Calculated properties

compound & symmetry & functional & volume [Å³ per atom] & measured \\
\hline
fcc Pa & - & r2SCAN & 25.1 & Pa (I4/mmm): volume 24.94 Å³/atom (diffraction) \\
La2 O12 W3 & #15 & r2SCAN & 15.2 & - \\
rammelsbergite (NiAs₂) & - & r²SCAN+rVV10 & 16.1 & volume 16.29 Å³/atom (diffraction) \\
Cu2 Er1 P2 & #164 & r2SCAN & 16.5 & - \\
Ca1 Ir1 Pd1 Si2 & #119 & r2SCAN & 16.9 & - \\
C2 La1 Os2 & #70 & r2SCAN & 14.4 & - \\
AcInGe & I41md & r2SCAN & 28.9 & - \\
Cd1 Li2 O4 Si1 & #31 & LDA & 10.4 & Cd1 Li2 O4 Si1 (Pnma): volume 11.11 Å³/atom (diffraction) \\
Al1 F5 Pb1 & #15 & r2SCAN & 13.1 & - \\
TaNbV2O10 & P21/c & r²SCAN+rVV10 & 15.8 & - \\
Ge1 Hf1 Pb1 Te4 & #11 & r2SCAN & 34.3 & - \\
La3 S3 Sb1 & #9 & r2SCAN & 26.5 & - \\
KVTeO6 & P3 & r2SCAN & 14.9 & - \\
Sn3Te4 & R-3m & r²SCAN+rVV10 & 31.9 & - \\
La1 Na1 & #164 & BEEF-vdW & 37.4 & - \\
Ca4 Fe3 H22 Mg4 & #215 & r2SCAN & 8.8 & - \\
Co4 Ge3 Zn3 & #139 & r2SCAN & 12.9 & - \\
Al1 B4 V1 & #191 & r2SCAN & 8.2 & - \\
Li2MgCl4 & Imma & r2SCAN & 20.2 & - \\
Cs1 Na1 O1 & #129 & HSE06+D3 & 19.3 & - \\
Ag2 Cr1 O4 & #70 & r²SCAN+rVV10 & 13.4 & Ag2 Cr1 O4 (Pnma): volume 13.99 Å³/atom (diffraction) \\
NdPdAs & P63/mmc & r2SCAN & 21.5 & - \\
Au1 Pd1 Sn2 & #51 & r2SCAN & 21.4 & - \\
Ba1 Sb1 Sc2 & #63 & r²SCAN+rVV10 & 31.1 & - \\